DFT results

K<sub>2</sub>NiF<sub>6</sub> (Fm-3m)
functional: GGA-PBE
polycrystalline shear modulus in the Voigt-Reuss-Hill approximation: 9.99 GPa
polycrystalline Young's modulus (Hill): 25.68 GPa
second-order elastic constant C<sub>11</sub>: 32.87 GPa
second-order elastic constant C<sub>12</sub>: 13.39 GPa
second-order elastic constant C<sub>44</sub>: 10.17 GPa

Si<sub>3</sub>CO<sub>8</sub> (C2)
functional: SevenNet-0 (machine-learned potential)
polycrystalline shear modulus in the Voigt-Reuss-Hill approximation: 47.75 GPa
polycrystalline Young's modulus (Hill): 93.69 GPa

AgLiTaNbO6 (R3)
functional: SevenNet-l3i5 (machine-learned potential)
polycrystalline shear modulus in the Voigt-Reuss-Hill approximation: 34.89 GPa
polycrystalline Young's modulus (Hill): 93.68 GPa
second-order elastic constant C<sub>11</sub>: 159.7 GPa
second-order elastic constant C<sub>12</sub>: 67.52 GPa
second-order elastic constant C<sub>13</sub>: 64.81 GPa
second-order elastic constant C<sub>33</sub>: 179.0 GPa

Ge<sub>3</sub>Si (P-4m2)
functional: GGA-PBE
polycrystalline shear modulus in the Voigt-Reuss-Hill approximation: 50.57 GPa
polycrystalline Young's modulus (Hill): 121.4 GPa
second-order elastic constant C<sub>11</sub>: 141.9 GPa
second-order elastic constant C<sub>12</sub>: 19.01 GPa
second-order elastic constant C<sub>13</sub>: 42.19 GPa

Y2GeSiO7 (Cm)
functional: SevenNet-0+D3(BJ) (machine-learned potential)
polycrystalline shear modulus in the Voigt-Reuss-Hill approximation: 47.68 GPa
polycrystalline Young's modulus (Hill): 127.4 GPa

TlGaPAs (P3m1)
functional: PET-OMat-S (machine-learned potential)
polycrystalline shear modulus in the Voigt-Reuss-Hill approximation: 25.58 GPa
polycrystalline Young's modulus (Hill): 65.82 GPa
second-order elastic constant C<sub>11</sub>: 82.97 GPa
second-order elastic constant C<sub>12</sub>: 37.69 GPa
second-order elastic constant C<sub>13</sub>: 27.58 GPa
second-order elastic constant C<sub>33</sub>: 112.7 GPa

ZnCuTe2 (P4/mmm)
functional: MACE-MPA-0 (machine-learned potential)
polycrystalline shear modulus in the Voigt-Reuss-Hill approximation: 22.13 GPa
polycrystalline Young's modulus (Hill): 58.49 GPa
second-order elastic constant C<sub>11</sub>: 83.86 GPa
second-order elastic constant C<sub>12</sub>: 48.29 GPa
second-order elastic constant C<sub>13</sub>: 33.10 GPa
second-order elastic constant C<sub>33</sub>: 95.91 GPa

Cu<sub>2</sub>GaAlO<sub>4</sub> (P-3m1)
functional: SevenNet-0+D3(BJ) (machine-learned potential)
polycrystalline shear modulus in the Voigt-Reuss-Hill approximation: 56.98 GPa
polycrystalline Young's modulus (Hill): 154.0 GPa
second-order elastic constant C<sub>11</sub>: 249.9 GPa
second-order elastic constant C<sub>12</sub>: 88.36 GPa
second-order elastic constant C<sub>13</sub>: 108.8 GPa
second-order elastic constant C<sub>33</sub>: 540.6 GPa

Fe<sub>2</sub>IrPd<sub>3</sub>Ni<sub>2</sub> (Pmmm)
functional: MACE-MPA-0 (machine-learned potential)
polycrystalline shear modulus in the Voigt-Reuss-Hill approximation: 86.71 GPa
polycrystalline Young's modulus (Hill): 225.3 GPa

cubic AlSb
functional: DFT-LDA
polycrystalline shear modulus in the Voigt-Reuss-Hill approximation: 29.66 GPa
polycrystalline Young's modulus (Hill): 75.66 GPa
second-order elastic constant C<sub>11</sub>: 83.50 GPa
second-order elastic constant C<sub>12</sub>: 42.53 GPa
second-order elastic constant C<sub>44</sub>: 38.00 GPa
expt.: shear modulus = 31.1 GPa (zincblende, isotropic polycrystal average), Young's modulus = 83 GPa (polycrystal, 298 K), C11 = 89.39 GPa (sphalerite, 300 K, ultrasonic wave propagation), C12 = 44.27 GPa (single crystal, 300 K), C44 = 40.8 GPa

rock-salt SnSe (Fm-3m)
functional: PW91
polycrystalline shear modulus in the Voigt-Reuss-Hill approximation: 28.96 GPa
polycrystalline Young's modulus (Hill): 72.68 GPa
second-order elastic constant C<sub>11</sub>: 125.1 GPa
second-order elastic constant C<sub>12</sub>: 11.58 GPa
second-order elastic constant C<sub>44</sub>: 17.80 GPa
polycrystalline Poisson's ratio ν (Hill average): 0.255
expt.: SnSe (Pnma): Young's modulus = 26.4 GPa (ultrasonic pulse echo); SnSe (α, Pnma): shear modulus = 16 GPa, Poisson's ratio = 0.22

Sc<sub>3</sub>AlN<sub>4</sub> (Cmmm)
functional: PET-OMat-S (machine-learned potential)
polycrystalline shear modulus in the Voigt-Reuss-Hill approximation: 144.6 GPa
polycrystalline Young's modulus (Hill): 351.7 GPa
polycrystalline Poisson's ratio ν (Hill average): 0.216
longitudinal sound speed in the polycrystalline material: 9.777 km s⁻¹
polycrystalline transverse sound velocity: 5.886 km s⁻¹
Debye temperature from elastic constants: 875.8 K

MgCu<sub>2</sub>Se<sub>2</sub> (P-4m2)
functional: GGA-PBE
remark: doubtful
polycrystalline shear modulus in the Voigt-Reuss-Hill approximation: 20.22 GPa
polycrystalline Young's modulus (Hill): 54.37 GPa
second-order elastic constant C<sub>11</sub>: 91.58 GPa
second-order elastic constant C<sub>12</sub>: 42.27 GPa
second-order elastic constant C<sub>13</sub>: 46.93 GPa
second-order elastic constant C<sub>33</sub>: 71.16 GPa

LiMg<sub>2</sub> (P-62m)
functional: MEAM (force field)
polycrystalline shear modulus in the Voigt-Reuss-Hill approximation: 10.56 GPa
polycrystalline Young's modulus (Hill): 27.94 GPa
relative energy vs. the P-3m1 polymorph: -12.30 meV/atom

PdFe<sub>5</sub> (P-6m2)
functional: SevenNet-l3i5 (machine-learned potential)
polycrystalline shear modulus in the Voigt-Reuss-Hill approximation: 50.82 GPa
polycrystalline Young's modulus (Hill): 138.2 GPa
second-order elastic constant C<sub>11</sub>: 220.2 GPa
second-order elastic constant C<sub>12</sub>: 143.3 GPa
second-order elastic constant C<sub>13</sub>: 110.2 GPa
second-order elastic constant C<sub>33</sub>: 312.6 GPa

Cs2SnI6 (Fm-3m)
functional: revPBE
polycrystalline shear modulus in the Voigt-Reuss-Hill approximation: 1.92 GPa
polycrystalline Young's modulus (Hill): 4.94 GPa
second-order elastic constant C<sub>11</sub>: 5.90 GPa
second-order elastic constant C<sub>12</sub>: 2.77 GPa
second-order elastic constant C<sub>44</sub>: 2.20 GPa

SrInSn (P6<sub>3</sub>/mmc)
functional: MACE-MPA-0 (machine-learned potential)
polycrystalline shear modulus in the Voigt-Reuss-Hill approximation: 22.81 GPa
polycrystalline Young's modulus (Hill): 56.34 GPa
second-order elastic constant C<sub>11</sub>: 74.04 GPa
second-order elastic constant C<sub>12</sub>: 29.11 GPa
second-order elastic constant C<sub>13</sub>: 20.77 GPa
second-order elastic constant C<sub>33</sub>: 43.51 GPa

ScAlN<sub>2</sub> (P4/mmm)
functional: GGA-PBEsol
polycrystalline shear modulus in the Voigt-Reuss-Hill approximation: 178.1 GPa
polycrystalline Young's modulus (Hill): 423.4 GPa
second-order elastic constant C<sub>11</sub>: 487.6 GPa
second-order elastic constant C<sub>12</sub>: 64.10 GPa
second-order elastic constant C<sub>13</sub>: 132.9 GPa

L12 TaCo<sub>3</sub>
functional: PET-OMat-S (machine-learned potential)
polycrystalline shear modulus in the Voigt-Reuss-Hill approximation: 119.8 GPa
polycrystalline Young's modulus (Hill): 305.3 GPa
second-order elastic constant C<sub>11</sub>: 323.9 GPa
second-order elastic constant C<sub>12</sub>: 176.2 GPa
second-order elastic constant C<sub>44</sub>: 165.6 GPa

B1 SrO
functional: SevenNet-l3i5+D3(BJ) (machine-learned potential)
polycrystalline shear modulus in the Voigt-Reuss-Hill approximation: 57.49 GPa
polycrystalline Young's modulus (Hill): 141.1 GPa
second-order elastic constant C<sub>11</sub>: 178.8 GPa
second-order elastic constant C<sub>12</sub>: 40.04 GPa
second-order elastic constant C<sub>44</sub>: 50.69 GPa
polycrystalline Poisson's ratio ν (Hill average): 0.227
expt.: shear modulus = 59.1 GPa (rock salt, single crystal, 298 K, Hill average from single-crystal constants, ultrasonic pulse), Young's modulus = 143 GPa (cubic, polycrystal, 293 K), C11 = 160.1 GPa (cubic, single crystal, 300 K), C12 = 43.5 GPa (cubic, single crystal, 300 K), C44 = 55.6 GPa (298 K), Poisson's ratio = 0.235 (isotropic average of measured elastic constants)

Cd<sub>3</sub>ZnSe<sub>2</sub>Te<sub>2</sub> (P3m1)
functional: SevenNet-l3i5+D3(BJ) (machine-learned potential)
polycrystalline shear modulus in the Voigt-Reuss-Hill approximation: 12.20 GPa
polycrystalline Young's modulus (Hill): 33.61 GPa
second-order elastic constant C<sub>11</sub>: 61.61 GPa
second-order elastic constant C<sub>12</sub>: 40.58 GPa
second-order elastic constant C<sub>13</sub>: 32.83 GPa
second-order elastic constant C<sub>33</sub>: 76.36 GPa

Ge<sub>3</sub>Si<sub>2</sub>C (I-4m2)
functional: r²SCAN
polycrystalline shear modulus in the Voigt-Reuss-Hill approximation: 74.16 GPa
polycrystalline Young's modulus (Hill): 178.8 GPa
second-order elastic constant C<sub>11</sub>: 203.5 GPa
second-order elastic constant C<sub>12</sub>: 34.10 GPa
second-order elastic constant C<sub>13</sub>: 62.90 GPa
second-order elastic constant C<sub>33</sub>: 185.4 GPa

MgCdZn<sub>3</sub>O<sub>5</sub> (R3m)
functional: SevenNet-l3i5+D3(BJ) (machine-learned potential)
polycrystalline shear modulus in the Voigt-Reuss-Hill approximation: 31.27 GPa
polycrystalline Young's modulus (Hill): 86.68 GPa
second-order elastic constant C<sub>11</sub>: 179.3 GPa
second-order elastic constant C<sub>12</sub>: 99.15 GPa
second-order elastic constant C<sub>13</sub>: 91.11 GPa
second-order elastic constant C<sub>33</sub>: 224.8 GPa

ThIrZn (P-62m)
functional: MACE-MPA-0 (machine-learned potential)
polycrystalline shear modulus in the Voigt-Reuss-Hill approximation: 39.02 GPa
polycrystalline Young's modulus (Hill): 105.5 GPa
second-order elastic constant C<sub>11</sub>: 162.5 GPa
second-order elastic constant C<sub>12</sub>: 80.22 GPa
second-order elastic constant C<sub>13</sub>: 103.5 GPa
second-order elastic constant C<sub>33</sub>: 168.2 GPa

ZrTi<sub>2</sub>MoSi<sub>8</sub> (C222)
functional: SevenNet-0 (machine-learned potential)
polycrystalline shear modulus in the Voigt-Reuss-Hill approximation: 52.51 GPa
polycrystalline Young's modulus (Hill): 140.9 GPa

Sc<sub>3</sub>LuN (Pm-3m)
functional: PET-OMat-S (machine-learned potential)
polycrystalline shear modulus in the Voigt-Reuss-Hill approximation: 24.19 GPa
polycrystalline Young's modulus (Hill): 65.56 GPa
second-order elastic constant C<sub>11</sub>: 89.69 GPa
second-order elastic constant C<sub>12</sub>: 68.02 GPa
second-order elastic constant C<sub>44</sub>: 41.08 GPa

C<sub>2</sub>Si (P3m1)
functional: PET-OMat-S (machine-learned potential)
polycrystalline shear modulus in the Voigt-Reuss-Hill approximation: 198.8 GPa
polycrystalline Young's modulus (Hill): 469.4 GPa
second-order elastic constant C<sub>11</sub>: 500.1 GPa
second-order elastic constant C<sub>12</sub>: 132.8 GPa
second-order elastic constant C<sub>13</sub>: 72.20 GPa
second-order elastic constant C<sub>33</sub>: 654.7 GPa

Mo<sub>2</sub>Se<sub>3</sub>Te (Imm2)
functional: PET-MAD-S 1.6+D3(BJ) (machine-learned potential)
polycrystalline shear modulus in the Voigt-Reuss-Hill approximation: 32.89 GPa
polycrystalline Young's modulus (Hill): 77.92 GPa
polycrystalline Poisson's ratio ν (Hill average): 0.184

Ti3In2Ga3 (P-6m2)
functional: PET-OMat-S (machine-learned potential)
polycrystalline shear modulus in the Voigt-Reuss-Hill approximation: 27.66 GPa
polycrystalline Young's modulus (Hill): 74.26 GPa
second-order elastic constant C<sub>11</sub>: 98.22 GPa
second-order elastic constant C<sub>12</sub>: 67.58 GPa
second-order elastic constant C<sub>13</sub>: 58.75 GPa
second-order elastic constant C<sub>33</sub>: 146.2 GPa

InBAsSb (R3m)
functional: PET-OMAD-S (machine-learned potential)
polycrystalline shear modulus in the Voigt-Reuss-Hill approximation: 36.18 GPa
polycrystalline Young's modulus (Hill): 92.06 GPa
second-order elastic constant C<sub>11</sub>: 112.6 GPa
second-order elastic constant C<sub>12</sub>: 39.36 GPa
second-order elastic constant C<sub>13</sub>: 37.69 GPa
second-order elastic constant C<sub>33</sub>: 158.1 GPa

Mg<sub>2</sub>Zn<sub>2</sub>Se<sub>3</sub>Te (Pm)
functional: PET-OMAD-S (machine-learned potential)
polycrystalline shear modulus in the Voigt-Reuss-Hill approximation: 17.36 GPa
polycrystalline Young's modulus (Hill): 46.56 GPa

NiCo2As2Cl2 (Cm)
functional: PET-OMat-S (machine-learned potential)
polycrystalline shear modulus in the Voigt-Reuss-Hill approximation: 20.21 GPa
polycrystalline Young's modulus (Hill): 55.27 GPa